Within DFT (PBEsol), Sr₄Al₂TaNbO₁₂ [I4/mmm] (remark: doubtful) is found to have an effective mass of electrons of 0.41 mₑ.

α-Bi was studied in DFT (PBE), where its lattice parameter along the a axis equals 4.583 Å, its unit cell dimension c equals 12.16 Å, its crystallographic density Dx equals 9.414 g/cm^3, its nearest-neighbor distance averaged over all atoms equals 3.108 Å, its minimum distance from Bi to its nearest neighbors equals 3.108 Å and its distance from Bi to its farthest first-shell neighbor equals 3.108 Å. Experimentally, Bi (R-3m) has a = 4.56, c = 11.87 Å (single crystal) and a density of 9.78 g/cm³ (printed as specific gravity).

Within PW91, FePt3 [P4/mmm] (at 4.5 GPa) is found to have a magnetic moment of 0.00 Bohr magnetons per atom. In experiments on FePt3 (disordered, Fm-3m) at ambient pressure, the saturation moment per atom is 1 μB (disordered by plastic deformation, 24.9 at.% Fe).

Within MACE-MPA-0 (machine-learned potential), HfZrN₂ [P3̄m1] is found to have a K0 of 251 GPa.

wurtzite AlN [P6₃mc] was studied in PBE+D3(BJ), where its volume per atom equals 10.4 A^3/atom. Experiment gives it a volume of 10.43 Å³/atom (diffraction).

β-Si₃N₄ [P6₃/m] was studied in DFT (PBE), where its hole effective mass (harmonic mean over directions) equals 1.039 mₑ.

ZrO₂ [P4₂/nmc] (-1% (110) biaxial strain) was studied in rigid-ion Morse (force field) (remark: doubtful), where its volume per atom equals 10.8 A^3/atom. In the lab, unstrained ZrO2 (P42/nmc) shows a volume of 11.16 Å³/atom (diffraction).

Within optB88-vdW, TaTiC2 [P4/mmm] is found to have a volume per atom of 10.7 A^3/atom.

GdRh₅ [P6/mmm] was studied in PBE+U (remark: doubtful), where its mean density of states in a window of roughly ±0.2 eV centred on EF equals 1.221 states/eV per atom and its degree of spin polarisation around EF equals -2.56 %.

theta-Al₂O₃ (sheared by +3.38% between the [001] and [010] axes) was studied in MACE-MPA-0 (machine-learned potential), where its elastic strain energy equals 2.233 meV per atom and its τ equals 2.171 GPa.

WSe3 [P4/ncc] was studied in LAK, where its hole effective mass (harmonic mean over directions) equals 0.893 mₑ.

rock-salt CaO was studied in DFT (PBEsol), where its calculated electronic band gap equals 3.58 eV. Experiment gives it a band gap of 7.0 eV.